crystal  symmetry  case  lab value  method  remark  result
Si1 Ti5  No. 155  -  -  HSE12s  -  computed electronic band gap 0.0 eV
Ge2 Nb1 Sc2 Ti1  No. 115  -  -  DFT-PBEsol  -  C33 235.6 GPa; C44 65.35 GPa; direction-averaged Drude plasma frequency 2.862 eV; ħω_p,ab 3.094 eV; free-carrier plasma energy in the c direction 2.331 eV; direction-averaged ρλ 15.74 10⁻¹⁶ Ω m²
D022-Mn₃Ga  No. 139  +1% [001] uniaxial strain  unstrained Mn3Ga (I4/mmm): ordered moment = 2 μB (powder, for Mn, neutron diffraction)  DFT (LDA)  -  average DOS within approximately ±0.2 eV of the Fermi level 0.740 states/eV per atom; mean Fermi speed 2.889 10⁵ m/s; spin polarization around the Fermi energy -63.33 %; highest spin moment of any atom 3.469 Bohr magnetons
Ga4 S1 Se2 Te1  No. 6  -  -  HSE06+D3(BJ)  -  incompressibility 36 GPa
L12 Fe₃Pt  No. 221  -  ordered moment = 2.7 μB (Cu3Au type, for Fe, 4.2 K, atomically ordered)  DFT-PBEsol  -  average DOS within approximately ±0.2 eV of the Fermi level 1.181 states/eV per atom; mean Fermi speed 3.118 10⁵ m/s; spin polarization around the Fermi energy -33.55 %; highest spin moment of any atom 2.617 Bohr magnetons
1T-SnSe₂  No. 164  under biaxial strain of +3% in the (0001) plane  -  r2SCAN+D3(BJ)  -  lattice strain perpendicular to the (0001) planes -2.984 %
Cu2 In1 Mg1  No. 123  -  -  DFT-PBEsol  -  formation enthalpy 0.0 eV atom⁻¹
CaAgO2  C2/m  -  -  vdW-DF3-opt1  -  frequency of the highest optical mode at Γ in the computed cell 461.4 1/cm
Cd1 Ge1 In2 Sb4  No. 121  -  -  PET-OMat-S+D3(BJ) (machine-learned potential)  -  formation enthalpy 0.0 eV atom⁻¹
Mg1 N1 Zr3  No. 47  under biaxial strain of -3.6% in the (100) plane  -  DFT-PBEsol  without LO-TO splitting  highest-frequency Γ mode without LO–TO splitting 683 1/cm
SnSiGe2  Pm  -  -  GFN1-xTB (tight binding)  -  average volume per atom 26 Å^3/atom
Bi1 Ga1 Ge1  No. 166  -  -  optPBE-vdW  -  formation enthalpy 0.1 eV atom⁻¹
H2 Hf1 Se1  No. 160  -  -  DFT-PBEsol  without LO-TO splitting  highest-frequency Γ mode without LO–TO splitting 1409 1/cm
FeMn4  I4/m  on the lattice of FeNi4  -  HISS  doubtful: it relaxed to a cell whose proportions differ from the given one's by over 8%  computed electronic band gap 0.0 eV
Cu3Au-type MnNi₃  -  uniaxially strained by +2% along [001], zero transverse strain  unstrained MnNi3 (ordered fcc, Pm-3m): band gap = 0 eV (metallic, no gap)  PBEsol+DMFT  -  computed electronic band gap 0.0 eV
Co1 Fe2 Pt2  No. 107  -  -  DFT-HSE06  -  net spin moment 1.9 μ_B/atom